Computed values

VB2, (11-20)-oriented slab, about 8 Å thick; PBE; work function 5.18 eV
HfPdSi in Pnma, orthorhombic, (001) face, 15.2 Å film; PBE; work function 3.82 eV
Hf2ZrS6, neutral Hf vacancy in a sheet, 36-atom cell; HSEsol (remark: doubtful: the cell's symmetry or starting geometry may have kept it from a lower structure); work function 6.71 eV
C54 TiSi2 in Fddd, orthorhombic, (001) face, 10.7 Å film; PBEsol; work function 3.76 eV; vs measured: TiSi2 (Fddd): work function = 3.95 eV
Co2NiSi6 in Immm, (100) surface, 3.8 Å film; PBEsol; work function 4.79 eV
Mo in Im-3m, cubic, (001) face, 7.9 Å film; LDA; work function 4.26 eV; vs measured: work function = 4.53 eV (bcc, single crystal, (001) face)
CoNi3Si4, (100)-oriented slab, about 8 Å thick (on the ordered crystal's own axes), with Sn for the outermost Si; LDA; work function 4.84 eV
NbS2 in I41/amd, tetragonal, (001) face, 11.9 Å film; RPBE; work function 4.98 eV
Lu2Pd2In, (100) film, about 8 Å thick (on the ordered crystal's own axes), with Sc for the outermost Lu; r²SCAN; work function 3.37 eV
HfTiSi4 in F222, orthorhombic, (110) face, 8.4 Å film; PBEsol; work function 4.16 eV
CoAg, (11-20)-oriented slab, about 8 Å thick ({110} on the underlying cubic axes), with Rh for the outermost Ag; PBE; work function 4.47 eV
Hf2CN in P4/mmm, (110) surface, 6.9 Å film; PBE; work function 2.86 eV
LaCuSb2 in P4/nmm, tetragonal, (100) face, 6.5 Å film; PBEsol; work function 4.04 eV
WN in P63mc, hexagonal, (10-10) face, 7.6 Å film; PBEsol; work function 4.45 eV; vs measured: WN (phase not stated): work function = 5 eV
Pd4Ni2Si3 in Amm2, orthorhombic, (010) face, 15.9 Å film; PBE; work function 4.57 eV
FeCu4Al5 in P4/mmm, tetragonal, (101) face, 8.6 Å film; LDA (remark: doubtful); work function 4.60 eV
ScInAlN3 in P3m1, (11-20) surface, 4.7 Å film; PBEsol; work function 4.39 eV
NaNbSe2 in P63/mmc, hexagonal, (11-20) face, 3.5 Å film; PBEsol (remark: doubtful); work function 4.02 eV
Ge3C in P63mc, (10-10) surface, 9.3 Å film; PBEsol; work function 4.77 eV
IrPtO4 in P-421m, tetragonal, (100) face, 9.1 Å film; LDA; work function 6.81 eV
YCI in C2/m, monoclinic, atomically thin sheet, 2 layers; vdW-DF-cx; work function 4.49 eV
ZrTiSe2Te2, neutral tellurium vacancy (next to 2 Ti and 1 Zr) in a sheet, 36-atom cell; LDA (remark: doubtful); work function 5.17 eV
RuWN2 in P3m1, trigonal, (11-20) face, 4.2 Å film; LDA; work function 4.31 eV
CoFe, (110) film, about 10 Å thick, with Al for the outermost Fe; PBE; work function 4.67 eV
4Ha-NbSe2, atomically thin sheet, 3 layers; r²SCAN; work function 5.73 eV; vs measured: NbSe2 (P63/mmc): work function = 5.9 eV
InBi, (100)-oriented slab, about 12 Å thick, with Sb for the outermost Bi; PBE; work function 4.18 eV
CoCu in R-3m, rhombohedral, (11-20) face, 6.2 Å film; PBE+rVV10L; work function 4.57 eV
Ta2SiS2 in R-3m, sheet, 2 layers; LDA; work function 5.31 eV
CoSn2, (101)-oriented slab, about 8 Å thick; PBE; work function 4.27 eV
tetragonal WSi2, (110) face, 13.7 Å film; PBE; work function 4.32 eV; vs measured: WSi2 (I4/mmm): work function = 4.7 eV (approximate mid-value of reported values)
HfSnO4 in Cmmm, orthorhombic, (010) face, 3.4 Å film; PBE; work function 5.97 eV
bcc Fe in Im-3m, cubic, (001) face, 15.6 Å film; PBE+rVV10L; work function 4.01 eV; vs measured: work function = 4.4 eV ((001) face, approximate value)